DFT-PBE predicts that B2 CoGa in Pm3̄m, #221 (remark: without LO-TO splitting) has a highest phonon wavenumber at q = 0 (without LO–TO splitting) of 229 cm⁻¹.
PET-OMAD-S (machine-learned potential) predicts that KPbAs in P63/mmc (remark: without LO-TO splitting) has a highest phonon wavenumber at q = 0 (without LO–TO splitting) of 130 cm⁻¹.
DFT-PBEsol gives MgCN2 in R-3m (remark: without LO-TO splitting) a highest phonon wavenumber at q = 0 (without LO–TO splitting) of 2146 cm⁻¹.
DFT-PBEsol predicts that hexagonal Li3P in P63/mmc (+1% biaxial strain in the (0001) plane) (remark: without LO-TO splitting) has a highest phonon wavenumber at q = 0 (without LO–TO splitting) of 492 cm⁻¹.
DFT-PBEsol predicts that HfTaC₂ in P3̄m1, #164 (remark: without LO-TO splitting) has a highest phonon wavenumber at q = 0 (without LO–TO splitting) of 643 cm⁻¹.
DFT-PBEsol gives vacancy-ordered double perovskite Rb2SnCl6 in Fm-3m (at 1.5 GPa) (remark: without LO-TO splitting) a highest phonon wavenumber at q = 0 (without LO–TO splitting) of 315 cm⁻¹. As measured, Rb2SnCl6 (Fm-3m) has a highest zone-centre phonon of 318 cm⁻¹ (at room temperature, by Raman spectroscopy, on small crystals).
DFT-PBEsol predicts that KLaS2 in R-3m (remark: without LO-TO splitting) has a highest phonon wavenumber at q = 0 (without LO–TO splitting) of 239 cm⁻¹.
MACE-MPA-0 (machine-learned potential) predicts that NaNGeO in R3m, #160 (remark: without LO-TO splitting) has a highest phonon wavenumber at q = 0 (without LO–TO splitting) of 879 cm⁻¹.